Calculated properties

r²SCAN predicts that LiFeS2O8 (space group P2_1) has a highest spin moment of any atom of 4.190 μ_B. Experiment gives LiFeS2O8 (P21/c) an ordered moment of 4.33 μB (for Fe, 1.85 K, neutron powder diffraction).

PBE gives Pt3IrGe2Si2 (space group Pm) a mean density of states in a window of roughly ±0.2 eV centred on EF of 0.265 states/eV per atom.

PBE0 gives 2H-SiGe a theoretical minimum direct band gap of 1.607 eV.

PET-MAD-S 1.6 (machine-learned potential) predicts that 10H-ZnS (space group P63mc) has a V/N of 19.6 A^3/atom. Experimentally, it has a volume of 19.76 Å³/atom (10-layer polytype, diffraction).

RPBE gives MnBi (space group P6_3/mmc) (treated as non-magnetic) (remark: doubtful: it includes the strain energy of another functional's geometry) an energy difference ΔE with respect to the ferromagnetically initialised state of 870.5 meV per Mn atom.

PBE+D3(BJ) predicts that 1T-PtSe2 (space group P-3m1) (+3% biaxial strain in the (0001) plane) has a mean density of states in a window of roughly ±0.2 eV centred on EF of 0.251 states/eV per atom, a strain energy per atom of 20.73 meV/atom and a mean in-plane stress (negative in compression) of 5.520 GPa.

PBE predicts that TaVS5 (space group Pmm2) (external pressure of 6 GPa) (remark: doubtful) has a V/N of 20.2 A^3/atom.

r²SCAN gives NbMoCSi (space group R3m) a ΔEf of -0.24 eV/atom.